DFT results

We ran WC on orthorhombic magnesium silicon nitride and found that its calculated band gap E_g is 3.89 eV. Experiment gives it a band gap of 5.6 eV (X-ray emission and absorption).
We ran Tersoff (force field) on low quartz (silica) (+1% biaxial strain in the (0001) plane) and found that its mean atomic volume is 13.9 Å^3/atom. Experiment gives unstrained SiO2 (P3121) a volume of 12.56 Å³/atom (diffraction).
When C3Si (space group No. 160) is calculated with TPSS, the mean atomic volume is 8.2 Å^3/atom.
When Al2MoO6 (space group No. 162) is calculated with DFT-PBEsol, the calculated density is 4.873 g/cc, the mean nearest-neighbour distance is 1.900 angstrom, the lattice constant a is 4.766 angstrom, the c-axis lattice parameter is 4.260 angstrom and the mean Al-site bond distance (CN = 6) is 1.897 angstrom.
We ran PET-OMat-S (machine-learned potential) on δ′-dititanium nitride (+3% biaxial strain in the (001) plane) and found that its strain energy E_s is 29.05 meV per atom and its mean in-plane stress σ_∥ (positive = tensile) is 11.19 GPa.
We ran MACE-MPA-0 (machine-learned potential) on ZrSnSe4 (space group No. 82) (remark: doubtful: it relaxed to a cell whose proportions differ from the given one's by over 8%) and found that its lowest zone-center optical phonon frequency (negative if imaginary) is 28.94 cm-1.
When β1-trinickel silicide is calculated with DFT (r2SCAN), the mean magnitude of the group velocity on the Fermi surface is 1.706 10⁵ m/s, the Hill-averaged shear modulus G_H is 117.2 GPa, the aggregate Young's modulus Y (VRH) is 301.9 GPa, the second-order elastic constant C11 is 346.7 GPa, the second-order elastic constant C12 is 181.9 GPa and the second-order elastic constant C44 is 148.5 GPa. When it is measured, the Young's modulus is 139.3 GPa.
When InBPSb (space group No. 25) is calculated with DFT-PBE (remark: without LO-TO splitting), the maximum zone-center phonon frequency (no LO-TO splitting) is 755 cm-1.
We ran MACE-MPA-0 (machine-learned potential) on Ni5Pd3 (space group No. 139) (-1% biaxial strain in the (001) plane) and found that its strain energy E_s is 1.654 meV per atom and its mean in-plane stress σ_∥ (positive = tensile) is -2.129 GPa.
When L12 LaSn3 (space group Pm-3m) is calculated with DFT-PBE, the mean atomic volume is 27.8 Å^3/atom. Experiment gives it a volume of 27.17 Å³/atom (diffraction).
When Y3NiAlS7 (space group No. 173) (+1% biaxial strain in the (0001) plane) is calculated with DFT-PBE (remark: doubtful), the mean atomic volume is 20.4 Å^3/atom.
When ZrNCl (space group R-3m) is calculated with rev-vdW-DF2, the hole effective mass (harmonic mean over directions) is 0.931 m_e.
When Ga3Al2AsSb4 (space group No. 8) (-3% biaxial strain in the (001) plane) is calculated with DFT-PBEsol, the lattice constant a is 13.74 angstrom, the b is 4.155 angstrom, the c-axis lattice parameter is 10.51 angstrom, the calculated density is 5.152 g/cc, the mean nearest-neighbour distance is 2.543 angstrom and the shortest As–X distance (X in the first shell) is 2.430 angstrom.
When Ti3AlGe (space group No. 221) is calculated with WC, the ΔH_f is 0.25 eV per atom.
We ran DFT-PBEsol on TaNb2VO10 (space group No. 6) (+1% uniaxial strain along [010]) and found that its hole effective mass (harmonic mean over directions) is 2.321 m_e, its strain energy E_s is 0.811 meV per atom and its applied uniaxial stress (σ > 0 for tension) is 2.197 GPa.
When WGeSi (space group No. 72) (+2.4% uniaxial strain along [010], other dimensions held) is calculated with DFT-PBE, the D(E) averaged from about 0.4 eV below to about 0.4 eV above E_F is 0.193 states/eV per atom.
When lead zirconate (PbZrO3) (space group No. 38) (-1.5% biaxial strain in the (100) plane) is calculated with DFT-PBEsol, the mean atomic volume is 14.2 Å^3/atom. When unstrained PbZrO3 (Amm2) is measured, the volume is 14.36 Å³/atom (diffraction).
When Ga4Sb3P (space group P-43m) (on the lattice of In4Sb3P) is calculated with MACE-MPA-0 (machine-learned potential) (remark: without LO-TO splitting), the maximum zone-center phonon frequency (no LO-TO splitting) is 243 cm-1.
We ran DFT-PBE on HfTaSi4 (space group No. 22) (+3.6% shear strain between [100] and [010]) and found that its D(E) averaged from about 0.2 eV below to about 0.2 eV above E_F is 0.230 states/eV per atom, its strain energy E_s is 6.795 meV per atom and its shearing stress is 3.930 GPa.
We ran PBE0@PBE on ordered W0.5Mo0.5Se2 (space group No. 187) (+2.4% biaxial strain in the (0001) plane) (remark: doubtful: the step to a band edge, which was taken from another method's bands, may not hold here) and found that its calculated E_g^dir is 2.381 eV. When unstrained W0.5Mo0.5Se2 (alloy, P63/mmc) is measured, the smallest direct gap is 1.6 eV (80 K, reflectance).
When Hg2AsI (space group R3m) (+1.6% biaxial strain in the (0001) plane) is calculated with PET-MAD-S 1.6 (machine-learned potential), the strain energy E_s is 4.133 meV per atom and the mean in-plane stress σ_∥ (positive = tensile) is 1.208 GPa.
We ran PET-MAD-S 1.6 (machine-learned potential) on Ag2InScF6 (space group Fm-3m) (remark: without LO-TO splitting) and found that its maximum zone-center phonon frequency (no LO-TO splitting) is 445 cm-1.
When K3Br2I (space group No. 187) is calculated with HSE06@PBE, the calculated E_g^dir is 4.476 eV.
When Mg2GeO2Se2 (space group No. 8) (-4.5% uniaxial strain along [010]) is calculated with DFT-PBEsol, the maximum first-shell Mg–neighbour separation r_max is 2.113 angstrom and the mean ε_trans is 0.427 %.
When WMo3N2 (space group Pmm2) is calculated with rSCAN, the D(E) averaged from about 0.4 eV below to about 0.4 eV above E_F is 0.602 states/eV per atom.
When CoPtNi (space group Imm2) (+2% biaxial strain in the (001) plane, other dimensions held) is calculated with DFT-PBEsol, the D(E) averaged from about 0.2 eV below to about 0.2 eV above E_F is 1.063 states/eV per atom, the mean magnitude of the group velocity on the Fermi surface is 2.972 10⁵ m/s, the spin polarisation of the electronic states near the Fermi level is -65.66 % and the largest local magnetic moment (spin contribution) is 1.916 Bohr magnetons.
When MgS (space group P3m1) (+1% biaxial strain in the (0001) plane) is calculated with HSE06@PBE, the calculated band gap E_g is 4.22 eV.
We ran DFT-PBEsol on CsCl-type BeNi (+1.6% biaxial strain in the (001) plane) and found that its calculated density is 6.430 g/cc, its mean nearest-neighbour distance is 2.248 angstrom, its shortest Be–X distance (X in the first shell) is 2.248 angstrom, its maximum first-shell Be–neighbour separation r_max is 2.248 angstrom and its out-of-plane strain ε_⊥ for the (001) orientation is -1.779 %. In experiments on unstrained BeNi (B2, Pm-3m), the density is 6.25 g/cm³.
We ran DFT (LDA) on SrCaVO4 (space group No. 107) and found that its magnetic moment is 0.12 μB per atom.
We ran GFN1-xTB (tight binding) on Sn4SiGe3 (space group P3m1) (+1.5% biaxial strain in the (0001) plane) and found that its mean atomic volume is 28.7 Å^3/atom.
We ran optB88-vdW on K3NaTe2O8 (space group No. 164) and found that its hole effective mass (harmonic mean over directions) is 2.839 m_e.
We ran BLYP on gamma-copper(I) bromide (space group No. 216) (-0.8% uniaxial strain along [110]) (remark: without LO-TO splitting) and found that its maximum zone-center phonon frequency (no LO-TO splitting) is 107 cm-1. Measurements on unstrained CuBr (F-43m) find a highest zone-centre phonon of 138 cm⁻¹ (single crystal, 80 K, Raman).